Calculated properties

| Compound | Symmetry | System | observed | Method | Remark | Result |
|---|---|---|---|---|---|---|
| Br5 Cl1 Cr1 Cs2 | I4mm, #107 | spins alternating (101) planes | - | r2SCAN | doubtful: the cells may differ in a second way, such as a distortion that only some of them made, so their differences needn't come from the stated change | volume 33.3 Å3/atom |
| Cr1 Te2 | C2/m, #12 | spins parallel | - | PBEsol | - | calculated band gap Eg 0.00 eV |
| C6H14F2N2O10Sn2 | P-1 | - | volume = 9.83 Å³/atom (diffraction) | r2SCAN+rVV10 | - | volume 9.4 Å3/atom |
| Fe2 Mn1 Pd5 Pt2 | P4mm, #99 | -0.8% biaxial strain in the (001) plane | - | PBEsol | - | electronic density of states near the Fermi level (within about 0.2 eV) 1.021 states/eV per atom; spin polarisation of the electronic states near the Fermi level -25.82 %; largest single-site spin moment (m_max) 3.683 μ_B; average in-plane stress (σxx + σyy)/2 (tensile > 0) -1.980 GPa |
| GaAlAs2 | C2/m | - | - | r2SCAN | - | Hill shear modulus 43.23 GPa; polycrystalline Young's modulus (Hill) 107.0 GPa; Poisson's ratio (Voigt–Reuss–Hill average) 0.238; empirically predicted hardness HV 6.528 GPa; vL (polycrystal) 5.360 km/s |
| Ga2 In2 Se1 Te3 | R3m, #160 | - | - | r2SCAN | - | a-axis lattice constant 4.230 Å; unit-cell edge length c 41.56 Å; theoretical density 6.426 g/cm3; average nearest-neighbor distance ⟨dNN⟩ 2.936 Å; distance from indium to the closest atom in its first coordination shell 2.833 Å; longest In bond length in the first coordination shell 3.112 Å |
| C4H5NO4S | P-1 | - | - | rVV10 | - | formation energy from the elements -0.53 eV per atom |
| Ba2CaSeO6 | Fm-3m | - | - | HSE06 | - | calculated direct band gap 4.436 eV |
| N3 Nb2 V1 | Cm, #8 | -1.2% uniaxial strain along [100] | - | r2SCAN | - | volume 9.9 Å3/atom |
| S4 Se4 Sn3 Ti1 | P2/m, #10 | - | - | r2SCAN+D3(BJ) | - | formation energy from the elements -0.70 eV per atom |
| HfPt2S2Se4 | P3m1 | - | - | HSE06+D3 | - | calculated band gap Eg 0.77 eV |
| ordered Mo0.375W0.625 | Im-3m, #229 | - | - | HSE06 | - | electronic density of states near the Fermi level (within about 0.2 eV) 0.368 states/eV per atom |
| Cu2 Ge1 Te4 Zn1 | I-42m, #121 | +2.25% shear strain between [001] and [100] | - | HSE06 | - | calculated band gap Eg 0.33 eV |
| Zn4S2SeTe | P3m1 | +1% uniaxial strain along [0001] | - | Stillinger-Weber (force field) | - | volume 23.1 Å3/atom |
| Ir6 Mo1 Ti8 W1 | I4/mmm, #139 | - | - | vdW-DF3-opt1 | - | electronic density of states near the Fermi level (within about 0.4 eV) 0.888 states/eV per atom |
| Nb4 Pd1 Pt5 | P4/mmm, #123 | - | - | PET-MAD-S 1.6 (machine-learned potential) | - | wavenumber of the lowest-lying optical phonon at the Brillouin zone centre (negative if imaginary) 41.29 cm^-1 |
| Mg4 Nb2 O9 | P6_3/m, #176 | - | - | HSE06 | - | calculated band gap Eg 5.67 eV |
| As3 Bi1 Se6 | P2_1/m, #11 | -0.75% biaxial strain in the (001) plane | - | PET-MAD-S 1.6 (machine-learned potential) | - | energy difference ΔE with respect to the unstrained lattice 0.555 meV/atom; average in-plane stress (σxx + σyy)/2 (tensile > 0) -0.445 GPa |
| Al1 In1 Se6 Zn3 | R3, #146 | - | - | GW (G0W0@HSE06) | - | calculated band gap Eg 2.83 eV |
| CaLaAu2Pb2 | P-3m1 | - | - | HSE06 | - | formation energy from the elements -0.69 eV per atom |
| Co1 Nb1 Se2 | P-4m2, #115 | +2.4% biaxial strain in the (001) plane | - | vdW-DF-cx | - | electronic density of states near the Fermi level (within about 0.2 eV) 0.784 states/eV per atom; avg. Fermi velocity vF 1.637 10⁵ m/s; spin polarisation of the electronic states near the Fermi level -3.29 %; largest single-site spin moment (m_max) 0.528 μ_B; energy difference ΔE with respect to the unstrained lattice 11.69 meV/atom; average in-plane stress (σxx + σyy)/2 (tensile > 0) 3.550 GPa |
| As1 Ba2 Bi2 Ca2 Cd2 P1 | Cm, #8 | - | - | SOGGA | - | volume 29.7 Å3/atom |
| Mg3 O1 Se2 | Immm, #71 | - | - | MS0 | - | strong-absorption onset (α = 10 μm⁻¹) 4.267 eV; reflectance at 589 nm 17.37 %; optical constant n at 589 nm 2.429; k at 589 nm 0.008; optical constant n at 193 nm 2.917; k at 193 nm 1.682 |
| C1 Se2 | Pa-3, #205 | at 1.5 GPa | - | DD-r2SCANH | - | calculated direct band gap 3.702 eV |
| Al1 N2 O1 Ta1 | P4mm, #99 | at 10 GPa | - | MACE-MPA-0 (machine-learned potential) | doubtful: it relaxed to a cell whose proportions differ from the given one's by over 8% | bulk elastic modulus 198 GPa |
| O2 S1 | Aea2, #41 | at 2 GPa | - | HSE06+D3 | - | longest S bond length in the first coordination shell 1.423 Å; (V − V0)/V0 -15.58 % |
| H4 O2 Pb2 S1 Se1 | Pc, #7 | - | - | DSH | - | calculated band gap Eg 2.13 eV |
| Ag2 Ge1 Te3 | Cmc2_1, #36 | -4.5% biaxial strain in the (100) plane | - | PBEsol | - | volume 29.0 Å3/atom |
| SiP2O6F2 | P-3 | -1.5% biaxial strain in the (0001) plane | - | MACE-MPA-0+D3(BJ) (machine-learned potential) | - | volume 12.2 Å3/atom |
| Hf3Pd4Si4 | Immm | - | - | vdW-DF2 | - | electronic density of states near the Fermi level (within about 0.4 eV) 0.401 states/eV per atom |
| Co1 Ga1 Ru1 Zr1 | P-42m, #111 | - | - | PBEsol | - | theoretical density 9.351 g/cm3; average nearest-neighbor distance ⟨dNN⟩ 2.632 Å; a-axis lattice constant 6.127 Å; unit-cell edge length c 6.072 Å |
| In1 S1 Sb1 Se2 | P3m1, #156 | +1% uniaxial strain along [11-20] | - | r2SCAN+rVV10 | - | median photon energy of the optical transitions 3.413 eV |